DFT results

r2SCAN run on tetragonal AgCuCdSiTe₄ (I4̄, tetragonal) finished: formation energy = -0.23 eV per atom
r2SCAN run on cubic Fe₂Pd (Fd3̄m, cubic) finished: lowest optical vibration at Γ = 102 cm⁻¹, highest vibration at Γ, without the longitudinal shift = 425 cm⁻¹
r2SCAN run on Ho2CoC (P21/m) finished: shear modulus = 42 GPa, Young's modulus = 110 GPa
r²SCAN+U run on MnVO4 (Pnma) finished: calculated least direct gap = 0.96 eV
phonons alone in r²SCAN, at 300 K run on La2SbO (P4/nmm) finished: mean free path of electrons at 300 K = 5.2 nm
r2SCAN run on monoclinic AlNbO₄ (P2/c, monoclinic) finished: formation energy = -3.08 eV per atom
r2SCAN run on tetragonal ordered AgIn₀.₅Ga₀.₅Se₂ (I4̄, tetragonal) finished: lattice thermal conductivity along a at 300 K by the Boltzmann equation in r2SCAN = 0.70 W/(m K), lattice thermal conductivity along b at 300 K by the Boltzmann equation in r2SCAN = 0.70 W/(m K), lattice thermal conductivity along c at 300 K by the Boltzmann equation in r2SCAN = 0.64 W/(m K), free path beyond which half of the heat is carried at 300 K by the Boltzmann equation in r2SCAN = 15.8 nm, mean lattice thermal conductivity with one isotope of each element at 300 K by the Boltzmann equation in r2SCAN = 0.68 W/(m K), share of the heat-carrying phonons' scattering that is by four-phonon collisions at 300 K by the Boltzmann equation in r2SCAN = 35.9 %
r²SCAN+rVV10 run on MgSb2 (C2/m) finished: volume = 26.9 Å³ per atom
r²SCAN+D4 run on Bi4TeSe2 (R-3m), (10-17) surface finished: work function = 4.17 eV
r²SCAN, from the Fermi surface run on hcp Li (P63/mmc) finished: mean plasma frequency = 6.65 eV [lab value: Li (Im-3m): plasma energy = 6.4 eV (by fitting optical data)]
Meep, on r²SCAN+rVV10 run on cubic ordered In₀.₇₅Al₀.₂₅Bi (P4̄3m, cubic) finished: wire-grid extinction ratio at 193 nm = 7.5 dB, wire-grid transmittance at 193 nm = 26 %
r2SCAN run on antiperovskite Ca₃GeN finished: ratio of the second-greatest to the greatest of the three principal plasma energies = 1, share of sunlight that a flat surface absorbs = 68 %, transmittance of daylight through a film 10 nm thick = 81 %, plasmonic quality −ε1/ε2 at 633 nm = 0.00, reflectance at 633 nm = 11 %, contrast of the reflectance between polarisations at 633 nm = 0 points
HSE06 run on orthorhombic Zn₃Zr₂O₇ (Cmc2₁, orthorhombic) finished: calculated band gap = 4.56 eV
HSE06 run on monoclinic Dy₂Te₄O₁₁ (C2/c, monoclinic) finished: volume = 14.7 Å³ per atom [lab value: volume = 14.40 Å³/atom (diffraction)]
r²SCAN+rVV10 run on TeI3Cl (Pmn21), (101) surface finished: surface energy = 0.14 J/m²
r2SCAN run on beta-V2N (P-31m) finished: resistivity at 300 K of a square wire 8 nm wide in r2SCAN, with any correction for spin-orbit coupling = 39.9 μΩ cm, Drude lifetime of the electrons at 300 K = 10.54 fs, phonon-limited resistivity at 77 K by Ziman's formula in r2SCAN, with any correction for spin-orbit coupling = 3.31 μΩ cm, plasma energy in r2SCAN = 3.54 eV, rise of the phonon-limited resistivity with temperature at 300 K in r2SCAN, with any correction for spin-orbit coupling = 0.409 % per K, ratio of the highest to the lowest resistivity by direction in r2SCAN, with any correction for spin-orbit coupling = 1.37
isotropic Eliashberg theory in r²SCAN run on monoclinic Sc₅Se₆ (C2/m, monoclinic) finished: superconducting temperature by isotropic Eliashberg theory in r2SCAN, with any correction for spin-orbit coupling = 0.2 K
Boltzmann equation in r²SCAN, with Sc's mass set to 88.9 run on zircon ScVO₄, temperature: 300, mass of: Sc, mass: 88.9 finished: mean lattice thermal conductivity at 300 K by the Boltzmann equation in r2SCAN, with one element's mass changed = 3.26 W/(m K), lattice thermal conductivity in its best direction at 300 K by the Boltzmann equation in r2SCAN, with one element's mass changed = 3.28 W/(m K), lattice thermal conductivity in its worst direction at 300 K by the Boltzmann equation in r2SCAN, with one element's mass changed = 3.22 W/(m K), ratio of the best direction's lattice thermal conductivity to the worst's at 300 K by the Boltzmann equation in r2SCAN, with one element's mass changed = 1.02, mean lattice thermal conductivity with one isotope of each element at 300 K by the Boltzmann equation in r2SCAN, with one element's mass changed = 3.26 W/(m K), mean width of the phonons, as a share of their frequency, at 300 K by the Boltzmann equation in r2SCAN, with one element's mass changed = 4.12 %
Boltzmann transport in two models of scattering (r²SCAN's bands fitted to HSE06's, with spin-orbit coupling) run on rhombohedral MgSb₂Te₄ (R3̄m, rhombohedral), temperature: 900, bands: hse06, doping: 20 finished: two-signed Seebeck coefficient at 900 K = 0.0 μV/K
r²SCAN+U run on alpha-Cu(IO₃)₂ finished: density = 5.19 g/cm³, energy above competing phases = -60 meV/atom [lab value: density = 5.275 g/cm³ (α, monoclinic)]
a learned potential run on rhombohedral Er₂Ir₃Si (R3̄m, rhombohedral), pair: Ir Si finished: cost of the cheapest exchange of two atoms by a learned potential, in cells that it relaxed and DFT didn't = 1.17 eV, height of the lowest other order in the smallest cells, or in any if it lies clearly below the crystal, by a learned potential, in cells that it relaxed and DFT didn't = 17 meV per atom
r2SCAN run on orthorhombic ordered Mg₀.₂₅Zn₀.₇₅O (100) (Pmn2₁, orthorhombic) finished: surface energy = 1.27 J/m²
phonons alone in r²SCAN, at 300 K run on tetragonal SrMg₂Ag₄ (I4/mmm, tetragonal) finished: mean free path of electrons at 300 K in r2SCAN, with any correction for spin-orbit coupling = 14.4 nm, phonon-limited resistivity at 300 K in r2SCAN, with any correction for spin-orbit coupling = 11.05 μΩ cm
r2SCAN run on hexagonal YPd₂In (112̄1) (P6₃/mmc, hexagonal) finished: surface energy = 1.34 J/m²
PBEsol run on AgGaSiO4 (R3c) finished: least principal strain coefficient in a field along the polar axis = -2.22 pC/N, largest coupling of a shear thickness vibration = 5.1 %, largest transverse coefficient e31,f of a clamped film = 0.30 C/m², largest harvesting figure e31,f²/ε = 2.3 GPa
the Boltzmann equation for a metal (on r²SCAN's electron-phonon coupling, with PBEsol's spin-orbit correction) run on orthorhombic Th₃Cd₂C (Cmmm, orthorhombic) finished: mean free path of electrons at 300 K in r2SCAN, with any correction for spin-orbit coupling = 3.7 nm, phonon-limited resistivity at 300 K in r2SCAN, with any correction for spin-orbit coupling = 62.70 μΩ cm, resistivity at 300 K of a square wire 8 nm wide in r2SCAN, with any correction for spin-orbit coupling = 57.5 μΩ cm, Drude lifetime of the electrons at 300 K = 7.56 fs, ratio of the highest to the lowest resistivity by direction in r2SCAN, with any correction for spin-orbit coupling = 1.89, phonon-limited resistivity at 300 K along the best direction in r2SCAN, with any correction for spin-orbit coupling = 46.85 μΩ cm
HSE06 run on orthorhombic Cd₂SiO₅ (Imm2, orthorhombic) finished: calculated least direct gap = 3.04 eV
r²SCAN, with independent particles run on Ho6ErS8 (Fm-3m) finished: film's extinction coefficient k at 365 nm = 0.18, film's refractive index n at 365 nm = 2.03
r2SCAN run on orthorhombic Hf₃Sn (Cmcm, orthorhombic), spin-unpolarized finished: density = 12.65 g/cm³, cohesive energy = 5.84 eV/atom, states at Fermi level = 0.659 per eV per atom
r²SCAN+U run on monoclinic Ca₃MnO₄ (311̄) (C2/m, monoclinic) finished: ionization potential = 3.47 eV
r²SCAN+U run on triclinic K₂Mg₃Ge₅O₁₄ (P1̄, triclinic), spin-unpolarized finished: volume = 12.9 Å³ per atom
r²SCAN+rVV10 run on Ca4Au3Sb (I4/mmm) finished: density = 7.45 g/cm³, energy above competing phases = 55 meV/atom, cohesive energy = 3.77 eV/atom, states at Fermi level = 0.44 per eV per atom